Calculated properties

Crystal, Symmetry, System, Theory, Remark, Result, experiment
Al2BiK, "Cmcm, orthorhombic", no spin, DFT (r2SCAN), -, density 4.28 g/cm³; cohesive energy 2.69 eV/atom; states at Fermi level 0.274 per eV per atom, -
alpha-N3Rb, "I4/mcm, tetragonal", no spin, DFT (r2SCAN), -, density 2.84 g/cm³; cohesive energy 3.96 eV/atom, N3Rb (I4/mcm): density 2.79 g/cm³
Li3Be2(PO4)F4, P-4, (100) surface, DFT (r2SCAN), -, surface energy 0.75 J/m², -
Hg2MgSe3, "Imm2, orthorhombic", -, AMSET (on r²SCAN's bands), -, mobility of electrons in the cell 516.8 cm²/(V s); mobility of holes in the cell 16.0 cm²/(V s), -
Co2ThY, "I41md, tetragonal", -, DFT (r2SCAN), -, density 8.72 g/cm³; energy above competing phases 58 meV/atom; cohesive energy 4.96 eV/atom; states at Fermi level 0.64 per eV per atom, -
CdNiPd2, "P4/mmm, tetragonal", -, DFT (PBEsol), -, bulk modulus 167 GPa, -
Ca4Ge5O24Sr4Ti3(001), "I41/a, tetragonal", -, DFT (r2SCAN), -, surface energy 1.23 J/m², -
V2Pd5Cu, P4/mmm, -, DFT (r2SCAN), -, bulk modulus 177 GPa, -
GaSi, R-3m, -, DFT (r2SCAN), -, net moment 0.00 μB per atom, -
Ca2La4N6Ni3, "I4mm, tetragonal", -, PBEsol+DMFT at 600 K with a fixed double counting, -, "magnetic ions' share of the states at the poorer edge of the gap by DMFT, taken as 0 if there is no gap or a wide band sets it 0.00 %", -
CrS(100), "P63/mmc, hexagonal", -, DFT (r2SCAN), -, surface energy 0.63 J/m², -
AlFeO3, "R3c, rhombohedral", -, DFT (r2SCAN), -, density 4.71 g/cm³; energy above competing phases 39 meV/atom; cohesive energy 5.81 eV/atom, -
N2Ta, "P-3m1, trigonal", -, DFT (r2SCAN), -, density 10.87 g/cm³; energy above competing phases 400 meV/atom; cohesive energy 6.58 eV/atom, -
MnRu2Se5, "P21, monoclinic", -, DFT (r2SCAN), -, largest atomic moment 4.29 μB; magnetisation 0.00 T; lead of parallel spins over the best other order -183 meV per magnetic atom, -
HfVZn2, "Fm-3m, cubic", -, DFT (r2SCAN), -, density 9.30 g/cm³; energy above competing phases 128 meV/atom; cohesive energy 3.58 eV/atom; states at Fermi level 0.75 per eV per atom, -
FeIr2, "P-3m1, trigonal", -, DFT (r2SCAN), -, density 17.87 g/cm³; energy above competing phases 95 meV/atom; cohesive energy 6.35 eV/atom; states at Fermi level 1.10 per eV per atom, -
BCoO6W, "P212121, orthorhombic", -, r²SCAN+U, -, volume 11.3 Å³ per atom, -
LaAl3Te6, C2/c, -, r²SCAN+rVV10, -, density 4.95 g/cm³; cohesive energy 3.91 eV/atom, -
Co3GaGe2V3, "P-62m, hexagonal", -, DFT (r2SCAN), -, largest atomic moment 1.41 μB; magnetisation 0.75 T; size of the spin polarisation at Fermi level 60 %; lead of parallel spins over the best other order 32 meV per magnetic atom, -
CoFeSe3, "C2/m, monoclinic", -, r²SCAN+rVV10, -, energy of formation -0.30 eV per atom, -
Ca2CuSnGeAs, P63mc, -, DFT (r2SCAN), -, volume 23.7 Å³ per atom, -
BF6Ni, "P1, triclinic", -, r²SCAN+U, -, calculated band gap 1.84 eV, -
InSbTeZn, "P3m1, trigonal", -, r²SCAN+rVV10, -, bulk modulus 42 GPa, -
CuFeO6Sc2, "C2/m, monoclinic", -, r²SCAN+U, -, volume 10.9 Å³ per atom, -
NbS4V, "Pmma, orthorhombic", -, r²SCAN+rVV10, -, bulk modulus 49 GPa, -
AlB4C4Li, "P63mc, hexagonal", -, derived from diffusion Monte Carlo on cohesion (with LDA's fixed nodes) and from the RPA on formation and cohesion (on r²SCAN's orbitals), -, shortfall of the RPA's cohesive energy 0.39 eV per atom, -
GaO3Ru, "P-3m1, trigonal", -, DFT (r2SCAN), -, volume 10.6 Å³ per atom, -
O6Sc3V, "R-3, rhombohedral", -, a test of r²SCAN+U's magnetic order (no splitting calculated), not an altermagnet, mean altermagnetic splitting in HSE06 0.000 eV, -
Fe3Se4, "C2/m, monoclinic", -, DFT (r2SCAN), -, energy of formation -0.33 eV per atom, "formation enthalpy -235 kJ/mol (powder, 298.15 K, assessed thermochemical data)"
SnOS, Pm, -, r²SCAN+rVV10, -, volume 17.9 Å³ per atom, -
K2Mn3AlGe4, P4/nmm, -, DFT (r2SCAN), -, energy of formation -0.14 eV per atom, -
BiNbO4, C2, -, SCAN, -, volume 20.2 Å³ per atom, BiNbO4 (P-1): volume 13.55 Å³/atom (diffraction)